Computed values

DFT-PBE run on cubic magnesium germanide finished: average volume per atom = 22.1 Å3/atom
DFT-r2SCAN run on SrBaZr2O6 [Amm2] finished: average volume per atom = 14.6 Å3/atom
DFT-PBEsol run on ZrTiSi2 [Cmmm] finished: average volume per atom = 15.8 Å3/atom
optB88-vdW run on 2H-tungsten diselenide [P63/mmc], biaxially strained by +1.2% in the (0001) plane finished: average volume per atom = 21.8 Å3/atom [measured: unstrained WSe2 (P63/mmc): volume = 20.15 Å³/atom (diffraction)]
PET-MAD-S 1.6 (machine-learned potential) run on MgZnO2 [Pmc21], uniaxial [100] strain of -1.6% finished: average volume per atom = 11.7 Å3/atom
GFN1-xTB (tight binding) run on Al3PAs2 [Imm2], uniaxial [100] strain of -1% finished: average volume per atom = 21.4 Å3/atom
revPBE run on cubic tantalum carbide finished: average volume per atom = 11.3 Å3/atom [measured: volume = 11.04 Å³/atom (diffraction)]
DFT-PBEsol run on Y2AlP3 [P-6m2] finished: average volume per atom = 20.4 Å3/atom